Simulation summary

compound; symmetry; system; theory; remark; result; experiment
Ba8As4OH2; No. 139; -; SevenNet-0 (machine-learned potential); -; V/N 32.0 Å³/atom; -
HfCoNiSi2; No. 119; -; LDA; -; net magnetization 0.00 Bohr magnetons per atom; -
Tl2Ba2CuO6; I4/mmm; -; r2SCAN; -; V/N 16.0 Å³/atom; Tl2Ba2CuO6 (Cmce): volume = 15.87 Å³/atom (diffraction)
RbInS2; No. 122; at 1.5 GPa; MACE-MPA-0 (machine-learned potential); -; V/N 29.8 Å³/atom; RbInS2 (C2/c) at ambient pressure: volume = 29.33 Å³/atom (diffraction)
NaMnO2; P-1; -2% biaxial strain in the (001) plane; PBEsol; -; V/N 10.4 Å³/atom; unstrained NaMnO2 (C2/m): volume = 10.70 Å³/atom (diffraction)
Cs4InNbBr12; No. 166; -; PBEsol; doubtful: it includes the strain energy of another functional's geometry; E_f -1.61 eV per atom; -
Ti3Pd3GeSi2; No. 189; -2.4% biaxial strain in the (0001) plane; SCAN; -; computed band gap 0.00 eV; -
Cu4VMn3O8; No. 12; -; PBE+U; -; E_f -1.48 eV per atom; -
Mg3Se2S; No. 44; -; PET-OMAD-S (machine-learned potential); -; E_f -1.28 eV per atom; -
La3Ti2N3O4; No. 119; -; LDA; -; orientationally averaged effective hole mass (harmonic average) 0.548 m_0; -
Si3GeSn2; No. 44; -; r2SCAN; -; longest center-to-vertex distance in the Ge coordination polyhedron 2.606 angstrom; -
scandium orthotantalate; No. 115; -; HSE06; -; computed lowest direct bandgap 4.535 eV; -
Ca2SbTaO6; I4/m; -; PBEsol; doubtful: it includes the strain energy of another functional's geometry; E_f -2.54 eV per atom; -
Ba2RuTaO6; P4/mmm; -; PBEsol; -; net magnetization 0.09 Bohr magnetons per atom; -
1T-tin(IV) selenide; No. 164; +2.25% uniaxial strain along [11-20]; r2SCAN+rVV10; -; computed lowest direct bandgap 1.243 eV; unstrained SnSe2 (P-3m1): smallest direct gap = 1.62 eV (optical measurement)
Zr6NiTe2; No. 189; +1.2% biaxial strain in the (0001) plane; LAK; -; computed band gap 0.00 eV; -
MnFePd3Ni3; No. 115; +0.5% uniaxial strain along [110]; PBE; -; "DOS within ~0.2 eV of EF 0.687 states/eV per atom; near-EF spin polarization -55.07 %; largest atomic spin magnetic moment 3.604 Bohr magnetons; E(ε) − E(0) 0.223 meV atom⁻¹; applied uniaxial stress (σ > 0 for tension) 1.075 GPa"; -
Y3In5N8; No. 35; +1.2% biaxial strain in the (001) plane; PET-OMAD-S (machine-learned potential); -; "E(ε) − E(0) 3.986 meV atom⁻¹; average in-plane normal stress (+ tensile, − compressive) 3.972 GPa"; -
platinum(IV) sulfide; No. 164; -; PBE+D3(BJ); without LO-TO splitting; highest-frequency Γ mode without LO–TO splitting 331 cm-1; PtS2 (P-3m1): highest zone-centre phonon = 343 cm⁻¹ (film, Raman)
Ba2CaTa3O9; No. 123; on the lattice of Sr2CaTa3O9; PBEsol; doubtful; DOS within ~0.4 eV of EF 0.216 states/eV per atom; -
In2NAs; R3m; +1% biaxial strain in the (11-20) plane; PBE; -; V/N 22.5 Å³/atom; -
CuPt-ordered Ga2PAs; R3m; on the lattice of Al2PAs; GFN1-xTB (tight binding); -; lowest optical-branch frequency at the BZ center (negative for an imaginary mode) 50.11 cm-1; -
Ru6Ge2Si; No. 174; -1% biaxial strain in the (0001) plane; PET-OMAD-S (machine-learned potential); -; "E(ε) − E(0) 3.571 meV atom⁻¹; average in-plane normal stress (+ tensile, − compressive) -4.218 GPa"; -
AlIn3O6; R3; -; PBE; -; computed band gap 1.63 eV; -
ThCr2Si2-type LaCo2P2; -; no spin; AM05; -; computed band gap 0.00 eV; LaCo2P2 (I4/mmm): band gap = 0 eV (a metal, no gap)
ordered SnSe1.25S0.75; No. 8; -; PBE+D3(BJ); without LO-TO splitting; highest-frequency Γ mode without LO–TO splitting 295 cm-1; -
zinc blende ZnS; -; -; PBE; -; V/N 20.1 Å³/atom; volume = 20.51 Å³/atom (diffraction)
SnHgSeTe; No. 160; -; optB88-vdW; -; V/N 29.2 Å³/atom; -
Cs2LiFeF6; No. 164; -; PBE+U; -; compression modulus 26 GPa; -
ordered Hf0.5Zr0.5O2; No. 115; on the lattice of HfTiO4; PBEsol+U; doubtful: the result may have an error that comes from the set-up or the analysis; electron effective mass 0.87 m_0; -
MoReTe4; No. 187; -; r2SCAN+rVV10; -; net magnetization 0.16 Bohr magnetons per atom; -
manganese dibromide; No. 12; -0.8% biaxial strain in the (001) plane; r2SCAN+rVV10; -; "length of lattice vector a 6.587 angstrom; b-axis lattice constant 3.802 angstrom; lattice parameter c 6.668 angstrom; density 4.526 g/cm3; nearest-neighbor distance averaged over all atoms 2.671 angstrom; distance from bromine to the closest atom in its first coordination shell 2.671 angstrom"; unstrained MnBr2 (hexagonal, P-3m1): density = 4.39 g/cm³